Computed values

Formula  Symmetry  Case  Functional  Remark  V/N [Å^3/atom]  expt.
InHg3O2  No. 51  -  MACE-MPA-0 (machine-learned potential)  -  22  -
TiVO4  No. 113  -3% uniaxial strain parallel to [110]  SevenNet-l3i5 (machine-learned potential)  -  10  -
Eu10Ru6Ga3Al  No. 146  -  PBE+U  -  25  -
HfNbSi4  No. 38  -  PET-OMAD-S (machine-learned potential)  -  15  -
layered perovskite Sr2RuO4  I4/mmm  +1.6% biaxial strain in the (001) plane  MACE-MPA-0 (machine-learned potential)  -  14  unstrained Sr2RuO4 (I4/mmm): volume = 13.63 Å³/atom (295 K, diffraction)
Pb2TeS  Cm  -  DFT (PBEsol)  -  30  -
WSeO6  P4mm  -  SevenNet-l3i5 (machine-learned potential)  -  14  -
BiPTa2O4Se4  No. 8  -  DFT (PBEsol)  -  20  -
In2AlN3  No. 156  -  DFT (PBE)  -  14  -
CaY2Ta2O9  No. 139  under 4 GPa  DFT (PBEsol)  -  13  -
Na9Si4  No. 63  -  DFT (PBEsol)  -  23  -
WCrRu2N4  No. 156  -  SevenNet-l3i5 (machine-learned potential)  not the ground state  11  -